Task: estimate the r2SCAN+rVV10 result for Er15Ga2Si14 (Imm2).
Answer: shear modulus 72 GPa and Young's modulus 174 GPa

Q: What does DFT (PBEsol) give for NaCl-type SSc?
A: The logarithmic mean energy of the phonons that couple is 18.3 meV, the London penetration depth without defects is 38 nm, the coherence length without defects is 107 nm, the spread of the superconducting gap over the Fermi surface is 57 % and the product of λ and the phonons' mean square energy is 326 meV².

Q: What does r2SCAN meta-GGA give for In2O6Te (P42/mnm)?
A: The bulk modulus is 184 GPa.

Q: What does DFT (PBEsol) give for GeLiZn (110) (F-43m) (remark: perhaps lowered by a distortion)?
A: The surface energy is 0.50 J/m².

Task: estimate the Boltzmann equation in PET-MAD, on a structure that the potential relaxed and DFT didn't result for BaBiCs3Te3Zr (P21/c) (temperature: 300).
Answer: share of the lattice thermal conductivity that is tunnelling between modes at 300 K by the Boltzmann equation in a learned potential 40.43 %, share of the heat-carrying phonons' scattering that is by four-phonon collisions at 300 K by the Boltzmann equation in a learned potential 10.7 %, free path beyond which half of the heat is carried at 300 K by the Boltzmann equation in a learned potential 10.7 nm, lattice thermal conductivity along a at 300 K by the Boltzmann equation in a learned potential 0.24 W/(m K), lattice thermal conductivity along b at 300 K by the Boltzmann equation in a learned potential 0.27 W/(m K) and lattice thermal conductivity along c at 300 K by the Boltzmann equation in a learned potential 0.22 W/(m K)

Q: What does r2SCAN+rVV10 give for MgAl14O18(NO3)2(OH)6 (R-3)?
A: The net magnetic moment is 0.00 μB per atom.

Q: What does r2SCAN meta-GGA give for Al4Au4Ba3 (101) (Immm)?
A: The surface energy is 0.75 J/m².

Task: estimate the Boltzmann equation in r2SCAN result for Bi2K4Mg (R-3m) (temperature: 300).
Answer: mean lattice thermal conductivity in r2SCAN at 300 K 0.82 W/(m K), lattice thermal conductivity in its worst direction at 300 K by the Boltzmann equation in r2SCAN 0.72 W/(m K), ratio of the best direction's lattice thermal conductivity to the worst's at 300 K by the Boltzmann equation in r2SCAN 1.20, mean width of the phonons, as a share of their frequency, at 300 K by the Boltzmann equation in r2SCAN 4.72 % and share of the lattice thermal conductivity that is tunnelling between modes at 300 K by the Boltzmann equation in r2SCAN 9.23 %

Task: estimate the r2SCAN meta-GGA result for Ga3N16P3Si6 (2-10) (P1) (remark: may be polar).
Answer: surface energy 2.37 J/m²

Q: What does r2SCAN+rVV10 give for Ag3Al5Se9 (P21/c)?
A: The bulk modulus is 42 GPa.

Task: estimate the r2SCAN+rVV10 result for SSeW (P31m) (remark: without LO-TO splitting).
Answer: highest zone-center phonon frequency 419 cm⁻¹
In the lab, SSeW (Janus 2H-type monolayer, P3m1) shows a highest zone-centre phonon of 420 cm⁻¹ (monolayer, 298 K, Raman).

Q: What does DFT (PBEsol) give for Dy2LiRh (311) (Fm-3m)?
A: The work function is 2.99 eV.

Q: What does r2SCAN+rVV10 with the gap of HSE06, with independent particles give for Ag3PS4 (Cm)?
A: The film's extinction coefficient k at 193 nm is 1.49 and the film's refractive index n at 193 nm is 2.22.

Task: estimate the r2SCAN meta-GGA result for Se4Y3 (Cmmm).
Answer: volume 27.0 Å³ per atom

Task: estimate the HSE06 hybrid DFT result for PbNd2S4 (I-42d).
Answer: formation energy -1.79 eV per atom

Task: estimate the HSE06 hybrid DFT result for HfSnO4 (Cmmm) (temperature: 300).
Answer: lattice thermal conductivity along c at 300 K by the Boltzmann equation in HSE06 47.79 W/(m K)

Q: What does r2SCAN meta-GGA give for LaOI (P4/nmm)?
A: The net magnetic moment is 0.00 μB per atom.

Task: estimate the Meep, on r2SCAN result for Sc4MgO (C2/c).
Answer: wire grid's extinction ratio at 365 nm 17.5 dB and wire grid's transmittance at 365 nm 62 %

Q: What does r2SCAN meta-GGA give for Co3GdNi2 (P6/mmm)?
A: The formation energy is -0.13 eV per atom.

Task: estimate the r2SCAN+rVV10 result for Ag3Cd3Ga11Te20 (R3).
Answer: lattice thermal conductivity along a at 300 K by the Boltzmann equation in r2SCAN 0.57 W/(m K), lattice thermal conductivity along b at 300 K by the Boltzmann equation in r2SCAN 0.57 W/(m K), lattice thermal conductivity along c at 300 K by the Boltzmann equation in r2SCAN 0.62 W/(m K), free path beyond which half of the heat is carried at 300 K by the Boltzmann equation in r2SCAN 96.7 nm, mean lattice thermal conductivity with one isotope of each element at 300 K by the Boltzmann equation in r2SCAN 0.59 W/(m K) and share of the heat-carrying phonons' scattering that is by four-phonon collisions at 300 K by the Boltzmann equation in r2SCAN 22.0 %

Task: estimate the r2SCAN meta-GGA result for BaBOF3 (P21/c) (element: B, hole: whole).
Answer: distance of the first peak above the first inflection 0.4 eV

Task: estimate the r2SCAN meta-GGA result for WSiC2 (P63mc).
Answer: density 9.47 g/cm³, energy above competing phases 413 meV/atom and cohesive energy 6.79 eV/atom

Task: estimate the r2SCAN+U result for Mg4O5V (P-3m1).
Answer: calculated band gap 2.38 eV

Q: What does r2SCAN meta-GGA give for CuPSe (Pnma)?
A: The density is 4.97 g/cm³, the energy above competing phases is 6 meV/atom, the cohesive energy is 3.45 eV/atom and the states at Fermi level is 0.18 per eV per atom.